At the DFT (PBE) level, GaGeTi3V3 in R3 shows a calculated band-gap energy of 0.00 eV.
According to DFT (PBEsol), Cu2NiSn in Amm2 has a longest Cu–neighbour distance in the first coordination sphere of 2.921 angstrom.
According to DFT (PBEsol), AuCrO2 in R-3m (external pressure of 10 GPa) has a lattice parameter a of 2.921 angstrom, a lattice constant c of 18.16 angstrom, a calculated density of 10.43 g/cm^3 and a ⟨dNN⟩ of 1.974 angstrom.
At the DFT (PBE) level, a 2D sheet of MoTe2 (uniaxial ΔL/L0 = +1.6% along the in-plane direction orthogonal to a shortest lattice vector) shows an electron band mass of 0.53 m_e.
At the GFN1-xTB (tight binding) level, C3Si6Sn in Cm (external pressure of 6 GPa) shows a DOS near EF (about ±0.2 eV) of 0.334 states/eV per atom.
At the Buckingham (force field) level, TiO2(B) in C2/m shows a cell volume per atom of 11.9 Å3/atom. As measured, TiO2 (P42/mnm) has a volume of 10.41 Å³/atom (diffraction).
According to PET-OMat-S (machine-learned potential), AgAlCu in P3m1 has a lowest zone-centre optic mode frequency (negative when imaginary) of 88.01 cm⁻¹.
According to PET-OMAD-S (machine-learned potential), a sheet of GeSnSe4 has a lowest zone-centre optic mode frequency (negative when imaginary) of 62.83 cm⁻¹.
At the DFT (PBEsol) level, GaO6Sr2Ta in I4/m (-2% [001] uniaxial strain) shows a cell volume per atom of 12.1 Å3/atom. As measured, unstrained GaO6Sr2Ta (I4/m) has a volume of 12.27 Å³/atom (298 K, diffraction).
At the DFT (PBE) level, Al6NP5 in P31m (under biaxial strain of -1.2% in the (0001) plane) shows a calculated direct band gap of 1.613 eV.
According to DFT-LDA, Ge2LaNi2 in I4/mmm (external pressure of 8 GPa) has a cell volume per atom of 15.5 Å3/atom.
According to GFN1-xTB (tight binding), Al5GaP6 in P31m (remark: without LO-TO splitting) has a highest-frequency Γ mode without LO–TO splitting of 382 cm⁻¹.
According to r2SCAN meta-GGA, AlIn2N3 in P63mc has a cell volume per atom of 13.8 Å3/atom.
At the rigid-ion Morse (force field) level, Fe2O6SrTi in R3 shows a cell volume per atom of 11.4 Å3/atom.
At the DFT (PBEsol) level, CFe2In2Se in P4mm (under biaxial strain of -1.6% in the (001) plane) shows a (001) out-of-plane strain of 1.671 %.
At the DFT (PBEsol) level, InMo3Te3 in P63/m (under biaxial strain of -0.5% in the (11-20) plane) shows a cell volume per atom of 24.4 Å3/atom.
According to PBE+D3(BJ), Se4SnTa in P2/m (in the TaSnS4 lattice) has a DOS near EF (about ±0.2 eV) of 0.353 states/eV per atom.
At the DFT (PBE) level, O8SnTi2Zr in Pmm2 (remark: doubtful: it includes the strain energy of another functional's geometry) shows an enthalpy of formation of -2.65 eV/atom.
According to DFT (PBEsol), ZnGa2Te4 in Ama2 (remark: doubtful: it includes the strain energy of another functional's geometry) has a total energy with respect to the I-4-ordered phase of 13.98 meV atom⁻¹.
At the DFT-LDA level, MoS2Se2Ti in P-6m2 (under biaxial strain of -2% in the (0001) plane) shows a DOS near EF (about ±0.2 eV) of 0.285 states/eV per atom.
According to MACE-MPA-0 (machine-learned potential), GaInPSb in R3m (remark: without LO-TO splitting) has a highest-frequency Γ mode without LO–TO splitting of 318 cm⁻¹.
At the PET-OMat-S (machine-learned potential) level, AlBr2Pb2Pd3 in Imm2 (remark: doubtful: it includes the strain energy of another functional's geometry) shows an enthalpy of formation of -0.35 eV/atom.
According to vdW-DF-cx, a 2D sheet of Br4NiSn has a magnetic moment per atom of 0.33 μB/atom.
At the r²SCAN+rVV10 level, As2Se3 in C2/m shows a lowest zone-centre optic mode frequency (negative when imaginary) of 45.10 cm⁻¹.
According to DFT (PBE), CaCl5V in C2/c (remark: doubtful: it includes the strain energy of another functional's geometry) has an enthalpy of formation of -1.67 eV/atom.
According to DFT (PBEsol), antiperovskite CFe3Ga has a cell volume per atom of 10.4 Å3/atom.
At the DFT (PBEsol) level, GeMnO6Sr2 in P-3m1 (remark: not the ground state) shows a harmonic average of the effective mass of holes over crystal directions of 2.815 m_e and a maximum spin magnetic moment on a single atom of 2.372 μB.
According to DFT (PBEsol), Al6VZr in P4/mmm has a lattice parameter a of 4.023 angstrom, a lattice constant c of 7.823 angstrom, a calculated density of 3.988 g/cm^3, a ⟨dNN⟩ of 2.751 angstrom, a d_min(Zr–first shell) of 2.845 angstrom and a longest Zr–neighbour distance in the first coordination sphere of 2.895 angstrom.
According to PET-MAD-S 1.6 (machine-learned potential), C2HfY in R-3m has a GH of 106.0 GPa, a polycrystalline Young's modulus (Hill) of 255.6 GPa, a C11 of 279.0 GPa, a C12 of 70.00 GPa, a C13 of 82.06 GPa and a C33 of 277.8 GPa.
At the DFT (PBEsol) level, Ag in R-3m (+3% [1-100] uniaxial strain) (remark: doubtful) shows a ΔE vs. the undeformed cell of 4.943 meV atom⁻¹.
According to DFT (PBEsol), Hf5N8Si in R-3m has a cell volume per atom of 12.2 Å3/atom.
At the DFT (PBEsol) level, Ba2RuNbO6 in P4/mmm (+3% biaxial strain in the (110) plane) shows a lattice parameter a of 4.070 angstrom, a lattice constant c of 8.251 angstrom, a calculated density of 6.870 g/cm^3, a ⟨dNN⟩ of 2.176 angstrom, a d_min(O–first shell) of 2.000 angstrom and a longest O–neighbour distance in the first coordination sphere of 2.125 angstrom.